Simulation summary

MACE-MPA-0 (machine-learned potential) run on Al2B3N2P3 (Cm, monoclinic), uniaxial strain ∥ [010]: +1.5% finished: energy relative to the unstrained structure = 1.141 meV per atom, uniaxial stress σ (positive in tension) = 2.011 GPa
DFT-r2SCAN run on rhombohedral perovskite KNbO3, under 6 GPa (remark: without LO-TO splitting) finished: highest Γ-point phonon frequency = 585 cm-1; vs experiment: KNbO3 (R3m) at ambient pressure: highest zone-centre phonon = 600 cm⁻¹ (A1(TO) frequency)